First-principles data

| formula | space group | system | theory | remark | calculated E<sub>gap</sub> [eV] | experiment |
|---|---|---|---|---|---|---|
| cubic cesium tin tribromide | - | - | HSE | - | 1.10 | - |
| MgZn<sub>5</sub>O<sub>6</sub> | P3m1 | +1.6% isotropic strain within the (10-10) plane | HSE06@PBE | - | 2.58 | - |
| SnPbSeTe | Pmn2<sub>1</sub> | 6 GPa | GW (G0W0 from PBE) | doubtful: the gap is so narrow that the bands may be crossed or inverted | 0.11 | - |
| STO | P6<sub>3</sub>/mmc | +1% [1-100] uniaxial strain | r²SCAN | - | 2.25 | unstrained SrTiO3 (perovskite): band gap 3.2 eV (approximate value) |
| SbBN<sub>2</sub> | C2/m | -2.4% isotropic strain within the (100) plane | B3LYP | - | 0.91 | - |
| Ti<sub>3</sub>N<sub>2</sub>O<sub>3</sub> | Cm | -1% isotropic strain within the (010) plane | GGA-PBE | - | 1.61 | - |
| ordered W<sub>0.5</sub>Mo<sub>0.5</sub>S<sub>2</sub> | - | 2D sheet, strained +2% along both in-plane axes | HSE | - | 2.00 | - |
| chalcopyrite MgSiAs2 | I-42d | - | DFT-LDA | - | 1.40 | optical gap 1.83 eV (at an unstated temperature) |
| ordered Ti<sub>0.8</sub>Zr<sub>0.2</sub>Se<sub>2</sub> | P-3m1 | in the Hf<sub>4</sub>ZrSe<sub>10</sub> lattice | GGA-PBE | - | 0.00 | - |
| SrSnS<sub>3</sub> | R3m | - | DFT-LDA | - | 0.31 | - |
| GeSi3 | P-4m2 | - | WC | - | 0.27 | - |
| ordered Mg<sub>0.5</sub>Zn<sub>0.5</sub>O | P3m1 | 16 GPa | HSE06@PBE | - | 3.36 | Mg0.5Zn0.5O (alloy): band gap 4.5 eV (film, metastable solid solution) |
| PbSi<sub>4</sub>C<sub>3</sub>Ge<sub>2</sub> | R3m | 4 GPa | GFN1-xTB (tight binding) | - | 0.00 | - |
| ordered InSe<sub>0.5</sub>S<sub>0.5</sub> | P-6m2 | +1.6% biaxial (0001) strain at constant perpendicular cell length | HSE06@PBE | - | 0.95 | - |
| Pb<sub>2</sub>HfSnO<sub>6</sub> | P4mm | - | WC | - | 2.36 | - |
| PtNiGeSi | P2<sub>1</sub>/m | +1% [100] uniaxial strain | GGA-PBEsol | - | 0.00 | - |